{"compound": "perovskite cadmium metastannate", "method": "r²SCAN shifted to the HSE06 gap", "theoretical onset energy in excess of the band gap Eg [eV]": 0.71, "direct optical absorption onset E_onset at 10 μm⁻¹ [eV]": 3.95, "α at 589 nm (direct transitions only) [per μm]": 0.00, "limiting efficiency of a 0.5-micrometre-thick solar cell based on the direct absorption spectrum [%]": 2.5}
{"compound": "Ca3PdN", "space_group": "Pm-3m", "method": "r2SCAN", "average net Bader charge per Ca atom [e]": 1.34, "average net Bader charge per Pd atom [e]": -1.98, "average net Bader charge per N atom [e]": -2.05}
{"compound": "Tl4Mo5O17", "space_group": "P-1", "method": "HSE06", "theoretical bandgap energy [eV]": 3.3}
{"compound": "LiAuIn2Te4", "space_group": "I-42m", "method": "HSE06", "theoretical bandgap energy [eV]": 1.0}
{"compound": "Y4AuPSe2", "space_group": "P2/m", "method": "r2SCAN", "spectral position of the reflectivity minimum [nm]": 580, "reflectance at the dip [%]": 24}
{"compound": "C22H18CuN10O14S4", "space_group": "P-1", "method": "r²SCAN+rVV10", "effective density of states in the valence band at 300 K [cm^-3]": 8e+20, "VB1–VB2 splitting in the spin channel of the VBM [eV]": 0.08, "absolute energy difference between the majority- and minority-spin VBMs [eV]": 0.00}
{"compound": "K(NH3)2I", "space_group": "C2/c", "method": "r²SCAN+rVV10", "dNN(N–H) [angstrom]": 1.02, "dNN(K–N) [angstrom]": 2.88, "dNN(H–I) [angstrom]": 2.93}
{"compound": "thulium tritelluride (TmTe3)", "space_group": "Cmcm", "measured": "volume = 28.79 Å³/atom (300 K, diffraction)", "method": "r²SCAN+rVV10", "atomic volume [A^3/atom]": 29}
{"compound": "NiCoSe2", "space_group": "P-4m2", "method": "r²SCAN+rVV10", "average net Bader charge per Ni atom [e]": 0.29, "average net Bader charge per Co atom [e]": 0.57, "average net Bader charge per Se atom [e]": -0.43}
{"compound": "Ba2Fe5Ge4", "space_group": "P-1", "method": "r2SCAN", "density of states at the Fermi energy [per eV per atom]": 0.34}
{"compound": "Mg2PdPt5", "space_group": "Pbam", "method": "r2SCAN", "theoretical bandgap energy [eV]": 0.0}
{"compound": "Be2(BO3)F", "space_group": "R-3c", "method": "r2SCAN", "dE_g/dP [meV/GPa]": 18.1, "theoretical dE_g/d ln V [eV]": -2.19, "theoretical volume deformation potential of the minimum direct band gap [eV]": -2.19, "hydrostatic bulk modulus [GPa]": 121}
{"compound": "KBaAsS3", "space_group": "P2_1/c", "method": "r²SCAN+rVV10", "average net Bader charge per K atom [e]": 0.84, "average net Bader charge per Ba atom [e]": 1.49, "average net Bader charge per As atom [e]": 0.74, "average net Bader charge per S atom [e]": -1.02}
{"compound": "Ba4AlNbO8", "space_group": "P2_1/c", "method": "HSE06", "theoretical bandgap energy [eV]": 4.5}
{"compound": "La3Rh4Sn2", "space_group": "C2/m", "method": "r2SCAN", "tin 5s occupation number per atom": 1.3, "DOS-weighted average of E − EF over occupied Sn 5s states [eV]": -8.08, "tin 5p occupation number per atom": 2.7, "DOS-weighted average of E − EF over occupied Sn 5p states [eV]": -2.95}
{"compound": "Tl2MgBrCl3", "space_group": "Immm", "method": "HSE06", "theoretical bandgap energy [eV]": 4.3}
{"compound": "Ba2YMnO6", "space_group": "Fm-3m", "method": "r²SCAN+U", "dNN(Mn–O) [angstrom]": 1.91, "dNN(Y–O) [angstrom]": 2.23, "dNN(Ba–O) [angstrom]": 2.93}
{"compound": "Yb2Pd3AuSi4", "space_group": "P-4m2", "method": "r2SCAN", "E_form [eV per atom]": -0.8}
{"compound": "Rb2LiSbCl6", "space_group": "Fm-3m", "method": "r²SCAN+rVV10 shifted to the HSE06 gap", "long-wavelength refractive index": 1.89, "high-frequency dielectric constant": 3.56, "index of refraction n for 589 nm light": 1.95, "Abbe number (νd)": 18, "direct optical absorption onset E_onset at 1 μm⁻¹ [eV]": 4.19, "theoretical onset energy in excess of the band gap Eg [eV]": 0.46}
{"compound": "Th(AsO4)F", "space_group": "C2/m", "method": "r2SCAN", "dNN(As–O) [angstrom]": 1.66, "dNN(Th–O) [angstrom]": 2.28, "dNN(Th–F) [angstrom]": 2.36}
{"compound": "Ti6PtZn5", "space_group": "Cmmm", "method": "r2SCAN", "average net Bader charge per Ti atom [e]": 1.09, "average net Bader charge per Pt atom [e]": -2.08, "average net Bader charge per Zn atom [e]": -0.89}
{"compound": "Y2Pt3In5", "space_group": "Cmc2_1", "method": "r2SCAN", "plasma energy [eV]": 3.31, "Fermi velocity vF (rms) [×10⁵ m/s]": 4.27, "ρ·λ [×10⁻¹⁶ Ω m²]": 21.1, "minimum plasma frequency [eV]": 1.64, "highest plasma frequency ωp in any direction [eV]": 4.87, "ρ0λ along the best axis [×10⁻¹⁶ Ω m²]": 10.6}
{"compound": "Pt3Si", "space_group": "P21/m", "method": "r2SCAN", "plasma energy [eV]": 4.51, "Fermi velocity vF (rms) [×10⁵ m/s]": 5.82, "ρ·λ [×10⁻¹⁶ Ω m²]": 14.8, "minimum plasma frequency [eV]": 3.76, "highest plasma frequency ωp in any direction [eV]": 5.19, "ρ0λ along the best axis [×10⁻¹⁶ Ω m²]": 11.6}
{"compound": "BaAuAs2", "space_group": "Cmcm", "method": "HSE06", "theoretical bandgap energy [eV]": 0.0}